DFT results

| Formula | Space group | System | Theory | Volume [Å^3/atom] | lab value |
|---|---|---|---|---|---|
| Ta3Pt | Cmmm, No. 65 | at 8 GPa | DFT (PBEsol) | 16.4 | - |
| CsNpAgS3 | Cmcm, No. 63 | +2.4% biaxial strain in the (001) plane | DFT (PBEsol) | 27.2 | unstrained CsNpAgS3 (Cmcm): volume = 26.86 Å³/atom (100 K, diffraction) |
| Ti4Mo | R-3m, No. 166 | - | EAM (force field) | 17.3 | - |
| demicheleite-(Br) (BiSBr) | - | - | PET-MAD-S 1.6+D3(BJ) (machine-learned potential) | 27.5 | volume = 26.00 Å³/atom (diffraction) |
| Sn7S5Se2 | C2/m, No. 12 | - | DFT (PBEsol) | 24.4 | - |
| FeNiSe4 | P21/c | - | PET-OMat-S (machine-learned potential) | 16.8 | - |
| MgHg7S4Se4 | P3m1, No. 156 | +2.4% biaxial strain in the (11-20) plane | N12 | 27.8 | - |
| Pd3Ge | Pmmn, No. 59 | - | PET-MAD-S 1.6 (machine-learned potential) | 14.8 | - |